With r2SCAN meta-GGA, we obtain for SrCaZr2O6 in P4/mmm, No. 123 (remark: doubtful) a hole effective mass (harmonic mean over directions) of 1.282 m₀. Calculations on Pd8Sn3 in C2/m, No. 12 (+4.5% uniaxial strain along [100]) with r2SCAN meta-GGA yield a lattice parameter a of 9.001 Å, a lattice parameter b of 3.927 Å, a c-axis lattice parameter of 10.64 Å, a calculated density of 11.15 g/cm3, an average nearest-neighbor distance ⟨dNN⟩ of 2.749 Å and a shortest Pd nearest-neighbour distance of 2.722 Å. Calculations on mu-Nb6Co7 (at 5 GPa) with r2SCAN meta-GGA yield a density of states N(E) averaged over approximately EF ± 0.4 eV of 1.110 states/eV per atom, a spin polarisation of the electronic states near the Fermi level of -16.32 % and a max. atomic spin moment ms of 1.787 Bohr magnetons. Calculations on CsTlVF2Br4 in I-4m2 with MS2 yield a max. atomic spin moment ms of 0.947 Bohr magnetons. Calculations on C10H14O4Pt in P-1 (+1% biaxial strain in the (001) plane, other dimensions held) with HSE06 hybrid DFT (remark: doubtful) yield a hole effective mass (harmonic mean over directions) of 2.085 m₀. With PET-MAD-S 1.6 (machine-learned potential), we obtain for Ni6CuAgGa4 in I4/mmm (+3% biaxial strain in the (100) plane) an E(ε) − E(0) of 16.68 meV/atom and an average in-plane stress (tensile positive) of 6.885 GPa. Calculations on MnAu2Sn in Fm-3m, No. 225 (-1.5% uniaxial strain along [111]) with MS2 yield a density of states N(E) averaged over approximately EF ± 0.2 eV of 0.264 states/eV per atom, a Fermi velocity averaged over the Fermi surface of 8.937 10⁵ m/s, a spin polarisation of the electronic states near the Fermi level of -29.09 %, a max. atomic spin moment ms of 3.977 Bohr magnetons, an E(ε) − E(0) of 1.338 meV/atom and a σ_uniaxial (tensile > 0) of -1.715 GPa. With r2SCAN meta-GGA, we obtain for Ca2MgNi4Al3 in P-4m2, No. 115 (-0.8% uniaxial strain along [001]) a lattice parameter a of 4.239 Å, a c-axis lattice parameter of 9.559 Å, a calculated density of 4.062 g/cm3, an average nearest-neighbor distance ⟨dNN⟩ of 2.546 Å, a shortest Ni nearest-neighbour distance of 2.378 Å and a longest Ni–X distance (X = first-shell neighbor) of 2.493 Å. With r2SCAN meta-GGA, we obtain for TaHf5O12 in C2/m, No. 12 a Hf-site bond length averaged over the 6 nearest neighbours of 2.081 Å. Calculations on YBi in Pm-3m, No. 221 (on the lattice of ScBi) with DFT (PBEsol) yield a density of states N(E) averaged over approximately EF ± 0.2 eV of 1.103 states/eV per atom. With DFT (PBEsol), we obtain for TaAsP in P2/c, No. 13 (-0.8% uniaxial strain along [010]) (remark: doubtful: the k-mesh, or the interpolation on it, may be too coarse) an E(ε) − E(0) of 0.505 meV/atom and a σ_uniaxial (tensile > 0) of -1.443 GPa. Calculations on PbZn6S7 in R3m with r2SCAN meta-GGA yield a calculated density of 4.609 g/cm3, an average nearest-neighbor distance ⟨dNN⟩ of 2.365 Å, a lattice parameter a of 3.844 Å, a c-axis lattice parameter of 69.61 Å and a Pb-site bond length averaged over the 4 nearest neighbours of 2.811 Å. Calculations on SbP3Se6 in P21/m, No. 11 with r2SCAN+D3(BJ) yield a mean first-shell distance ⟨R⟩ for the P site of 2.607 Å. With r2SCAN meta-GGA, we obtain for potarite (PdHg) (+3% shear strain between [100] and [001]) a lowest zone-center optical phonon frequency (negative if imaginary) of 111.6 cm-1. Calculations on 2H delafossite CuGaO2 (+2% uniaxial strain along [0001]) with DFT (PBEsol) yield a total (electronic + ionic) dielectric constant of 10.8. In experiments on BN (hexagonal layered, P63/mmc), the smallest direct gap is 6.36 eV (film, 300 K, photocurrent excitation spectroscopy). With TPSS, we obtain for BN in F-43m (-2% biaxial strain in the (111) plane) a calculated Eg^dir of 8.858 eV. With PET-OMAD-S (machine-learned potential), we obtain for MgCu2SiSe4 in I-42m, No. 121 a bulk modulus B of 65 GPa. Calculations on La2Zn2Cu in C2/m, No. 12 with DFT (PBEsol) yield a volume per atom of 22.2 A^3/atom. With HSE06 hybrid DFT, we obtain for Be5Fe in F-43m, No. 216 a density of states N(E) averaged over approximately EF ± 0.2 eV of 0.185 states/eV per atom, a spin polarisation of the electronic states near the Fermi level of -50.86 % and a max. atomic spin moment ms of 2.487 Bohr magnetons. Calculations on FeIn2 in Fddd with DFT (PBEsol) (remark: not the ground state) yield a volume per atom of 18.3 A^3/atom. Calculations on gamma-TiAl in P4/mmm, No. 123 (+4.5% shear strain between [110] and [001]) with DFT-LDA yield a density of states N(E) averaged over approximately EF ± 0.2 eV of 0.922 states/eV per atom, a Fermi velocity averaged over the Fermi surface of 3.639 10⁵ m/s, an E(ε) − E(0) of 12.15 meV/atom and a τ of 5.628 GPa. Calculations on Ba2PtPdPb4 in Amm2 with vdW-DF-C09 yield a density of states N(E) averaged over approximately EF ± 0.2 eV of 0.398 states/eV per atom. Calculations on C30H20 in P-1, No. 2 (at 1 GPa) with HISS (remark: doubtful) yield a hole effective mass (harmonic mean over directions) of 5.722 m₀. With WC, we obtain for Rb2NiF4 in I4/mmm, No. 139 (spins parallel) a volume per atom of 16.2 A^3/atom. With PET-OMat-S (machine-learned potential), we obtain for Fe3CoSi4 in R3, No. 146 a bulk modulus B of 212 GPa. Calculations on LaCuOS in P4/nmm, No. 129 with DFT (PBEsol) (remark: without LO-TO splitting) yield a top zone-centre optical mode of 464 cm-1. Calculations on Ag4Ga4Se7Te in P3m1 (on the lattice of In4Ga4Se7Te) with TASK yield a calculated E_gap of 0.00 eV. In the lab, unstrained TiSi2 (ε) shows a band gap of 0 eV (metallic, no gap). With v2-sregTM, we obtain for C40 TiSi2 in P6222 (+1% uniaxial strain along [1-100]) a calculated E_gap of 0.00 eV. Calculations on beta-CsPbBr3 (+2.4% biaxial strain in the (001) plane) with HSE06 hybrid DFT yield a (001) out-of-plane strain of -1.087 %. Calculations on RuAl2 in I4/mmm (+1.5% biaxial strain in the (100) plane) with AM05 yield a volume per atom of 13.9 A^3/atom. Calculations on Sr2Pb3O8 in C2/m, No. 12 with MACE-MPA-0 (machine-learned potential) yield a volume per atom of 17.0 A^3/atom. Calculations on Mg2GdAg in I4/mmm, No. 139 with HSE06 hybrid DFT yield a net spin moment of 0.00 μB/atom.